Calculated properties

Ga2In2IrSr in Pmma by PET-OMat-S (machine-learned potential) => V/N 22.3 Å3/atom
α-YSF in P4/nmm by r²SCAN => V/N 16.2 Å3/atom; vs experimental value: YSF (P63/mmc): volume = 19.75 Å³/atom (diffraction)
HgCd3Se4 in Amm2 by HSE => CBM effective mass 0.08 m_0
K3Ag2F7 in Ccce, neutral K vacancy (9-fold site), 24-atom cell, from the pure elements by vdW-DF-cx (remark: doubtful: it includes the strain energy of another functional's geometry) => E_form 5.50 eV
NiBaSi in Cmce, (001) face, 7.5 Å thick film by r²SCAN => mean NN distance 2.557 angstrom, slab thickness d between the centres of the outermost atoms 6.289 angstrom, min. internuclear distance 2.126 angstrom
CsKPdH2 in I4mm by GGA-PBEsol (remark: without LO-TO splitting) => maximum zone-center phonon frequency (no LO-TO splitting) 1701 cm⁻¹
Zn2SiO4 phase II, Be-for-Zn substitution, 1/8 substitution by PET-OMat-S+D3(BJ) (machine-learned potential) => substitutional energy -2.15 eV
RhTa5 in P4/mmm, (110) face, 6.9 Å thick film by HSE => calculated energy gap 0.00 eV
Ni2AuZn, (100) film, about 8 Å thick (on the ordered crystal's own axes), with Ag for the outermost Au by HSE => calculated energy gap 0.00 eV
BaBi3 in Pm-3m, (311) surface, 4.6 Å film by GGA-PBEsol => density of electronic states g(E) within roughly 0.2 eV on either side of the Fermi level 0.577 states/eV per atom
La4Ba3O9 in R3, S-for-O substitution (site 3 of 3), 1/18 substitution by r²SCAN => lattice constant a 6.405 angstrom, length of lattice vector c 27.32 angstrom, average bond length at the dopant site (4 nearest neighbors) 2.981 angstrom, change in average atomic volume 2.341 %
Al6AsSb5 in Cm, neutral As-on-Sb antisite (site 5 of 5), 48-atom cell, from the pure elements by HSE => E_form -0.49 eV
CuNiPtMo9 in P4mm, Nb-for-Mo substitution (next to 8 Mo and 4 Ni), 1/36 substitution by r²SCAN => lattice constant a 3.900 angstrom, length of lattice vector c 11.66 angstrom, average bond length at the dopant site (12 nearest neighbors) 2.765 angstrom, change in average atomic volume 0.337 %
VNbGe2Sb2 in P4mm, neutral Nb monovacancy, 24-atom host supercell, chemical potentials taken from the elemental phases by r²SCAN+D3(BJ) => E_form 2.73 eV
RhBiF6 in R-3, Co-for-Rh substitution, 1/4 substitution by r²SCAN+rVV10 (remark: doubtful: the run may have ended in a false, metastable or unconverged electronic or spin state) => substitutional energy -1.29 eV
WCaO4 in P2/c, neutral Ar interstitial defect, 24-atom simulation cell by DD-r²SCANH => calculated widest gap in the density of states around EF 5.618 eV, calculated HOMO-LUMO gap 5.618 eV